DFT results

- TaNb2W3C5 (Cm): PBEsol average volume per atom 11.4 Å³/atom
- Al5InPAs5 (Pm): PET-MAD-S 1.6 (machine-learned potential) average volume per atom 23.4 Å³/atom
- cubic BaSnO3 (Pm-3m): WC average volume per atom 14.4 Å³/atom; vs expt.: volume 13.87 Å³/atom (diffraction)
- NbRuCoAl (P4mm): PET-OMat-S (machine-learned potential) average volume per atom 14.1 Å³/atom
- La2HfTiO7 (Imma): PW91 average volume per atom 13.8 Å³/atom
- rhombohedral Sb (R-3m): PBE average volume per atom 32.1 Å³/atom; vs expt.: volume 30.20 Å³/atom (diffraction)
- Y2BiSb3O8Br2 (I4mm): r2SCAN average volume per atom 16.6 Å³/atom
- NaLi3C2O6 (C2/m): PBE (remark: doubtful) average volume per atom 11.5 Å³/atom
- InCl (P21/m): PET-OMAD-S (machine-learned potential) average volume per atom 27.7 Å³/atom; vs expt.: InCl (P213): volume 29.56 Å³/atom (diffraction)
- VMn2AlO6 (R3): PET-OMat-S (machine-learned potential) (remark: not the ground state) average volume per atom 10.3 Å³/atom
- Co3PdGe4 (C2/m): PBE average volume per atom 14.2 Å³/atom
- PbSiGe2 (P3m1): PBE average volume per atom 27.3 Å³/atom
- t-ZrO2: SevenNet-0 (machine-learned potential) average volume per atom 11.8 Å³/atom; vs expt.: volume 11.13 Å³/atom (diffraction)
- ordered W0.5Mo0.5Te2 (Cm): rVV10 average volume per atom 26.7 Å³/atom
- beta-MgCl2: PBEsol+D3(BJ) average volume per atom 20.9 Å³/atom; vs expt.: volume 22.68 Å³/atom (diffraction)
- ordered InAs0.375P0.125Sb0.5 (P3m1): PBEsol average volume per atom 31.0 Å³/atom
- YCuOTe (P3m1): MACE-MPA-0 (machine-learned potential) average volume per atom 21.4 Å³/atom
- CoNiGeSi (Pmc2_1): PBEsol average volume per atom 12.3 Å³/atom
- Si5C (I-4m2): r2SCAN average volume per atom 16.5 Å³/atom
- TaVN2 (Pmm2): PBE average volume per atom 9.9 Å³/atom
- zinc-blende Si0.5Ge0.5: r2SCAN average volume per atom 21.5 Å³/atom
- ordered Hf0.5Zr0.5GeO4 (Pm): MACE-MPA-0 (machine-learned potential) average volume per atom 18.5 Å³/atom
- CoNiSi2 (P2_1): PET-OMAD-S (machine-learned potential) average volume per atom 10.8 Å³/atom
- IrCoNi2Si4 (Pm): PBEsol average volume per atom 12.4 Å³/atom
- scheelite-type AgO4I: PBEsol average volume per atom 13.7 Å³/atom; vs expt.: volume 14.51 Å³/atom (diffraction)
- ordered Ge0.5Sn2.5N4 (Pm): PET-OMat-S (machine-learned potential) average volume per atom 16.1 Å³/atom
- CoCu2Ti (P4mm): EAM (force field) (remark: doubtful: it relaxed to a cell whose proportions differ from the given one's by over 8%) average volume per atom 13.2 Å³/atom
- Ba2SnO4 (I4/mmm): WC average volume per atom 16.5 Å³/atom; vs expt.: volume 16.17 Å³/atom (diffraction)
- Zr4Nb2SiCN4 (Cm): PBEsol average volume per atom 13.5 Å³/atom
- TaNb2HfC3 (R3m): PET-OMAD-S (machine-learned potential) average volume per atom 12.7 Å³/atom
- AgTe3 (Im-3m): MACE-MPA-0 (machine-learned potential) average volume per atom 29.0 Å³/atom; vs expt.: AgTe3 (R3m): volume 28.44 Å³/atom (diffraction)
- Si: PBEsol average volume per atom 20.0 Å³/atom; vs expt.: volume 20.02 Å³/atom (diffraction)